Simulation summary

r²SCAN gives Hf2AgTe in P4/nmm a volume of 22.8 Å³/atom.
r²SCAN predicts that RaHfSe3 in P63/mmc has a volume of 29.5 Å³/atom.
r²SCAN predicts that KMo6N9 (potassium molybdenum nitride) in P-62m, hexagonal has a volume of 13.1 Å³/atom.
r2SCAN+rVV10 predicts that Bi2MoO6 (bismuth molybdenum oxide) in P2_1, monoclinic has a volume of 14.8 Å³/atom. In the lab, Bi2MoO6 (Pca21) shows a volume of 13.64 Å³/atom (diffraction).
r²SCAN predicts that Cu2MgGeSe4 in I-42m has a volume of 22.6 Å³/atom.
r²SCAN gives CmC2 in Cmcm, orthorhombic a volume of 13.0 Å³/atom.
r2SCAN+rVV10 predicts that Ce2O2S in P-3m1, trigonal has a volume of 18.8 Å³/atom.
r2SCAN+rVV10 predicts that Al3AsS3 in Pc has a volume of 22.2 Å³/atom.
r²SCAN gives Rb3Bi2(PO4)3 in C2/c, monoclinic a volume of 16.4 Å³/atom.
r2SCAN+rVV10 predicts that Cu3Ga4Se8 (copper gallium selenide) in C2, monoclinic has a volume of 22.2 Å³/atom.
r²SCAN predicts that KScSe2 (potassium scandium selenide) in P6_3/mmc, hexagonal has a volume of 26.1 Å³/atom.
r2SCAN+rVV10 predicts that ZnTcO3F3 in Pmn2_1, orthorhombic has a volume of 14.3 Å³/atom.